NbWS4 [P-6m2], neutral S vacancy (next to 3 Nb), 24-atom cell, from the pure elements
functional: optB86b-vdW
remark: doubtful: it includes the strain energy of another functional's geometry
formation enthalpy: 2.78 eV

ordered IrAl0.5Ga0.5 [P4/mmm]
functional: DFT-LDA
mean density of states in a window of roughly ±0.4 eV centred on EF: 0.279 states/eV per atom

B2 CoAl [Pm-3m], (110) surface, 11.9 Å film
functional: DFT-LDA
mean density of states in a window of roughly ±0.2 eV centred on EF: 0.475 states/eV per atom

karrooite (MgTi2O5) [Cmcm]
functional: MACE-MPA-0+D3(BJ) (machine-learned potential)
average volume per atom: 11.5 Å3/atom
observed: volume 11.37 Å³/atom (diffraction)

ordered Ga0.6Al0.4P [R3m]
functional: HSE06+D3(BJ)
calculated band gap: 2.30 eV

Bi2S3, free-standing 2D crystal
functional: GGA-PBEsol
lattice parameter a: 3.985 Å
distance between the outermost atomic planes: 6.599 Å

ordered Li3SbSe2.5S0.5 [P1]
functional: GGA-PBEsol
mh* (harmonic average over directions): 1.104 m0
Li3SbS3–Li3SbSe3 mixing energy (R-3 endmembers as reference): 2.162 meV per atom

TeSe [P4/mmm]
functional: GGA-PBEsol
mean density of states in a window of roughly ±0.4 eV centred on EF: 0.587 states/eV per atom

InGaAlAs3 (010) [Cm], 6.2 Å film
functional: revPBE
remark: doubtful: it includes the strain energy of another functional's geometry
surface energy σ: 0.52 J/m²

NbW2Mo3 [C2/m], (100) surface, 4.7 Å film
functional: r²SCAN
mean density of states in a window of roughly ±0.2 eV centred on EF: 1.181 states/eV per atom

SnPtS4, sheet
functional: HSE
calculated band gap: 2.17 eV

Si4Ge3C [P3m1]
functional: GFN1-xTB (tight binding)
remark: doubtful: the cell and its end members may not have kept one structure
SiC–SiGe mixing energy (P63mc endmembers as reference): 171.2 meV per atom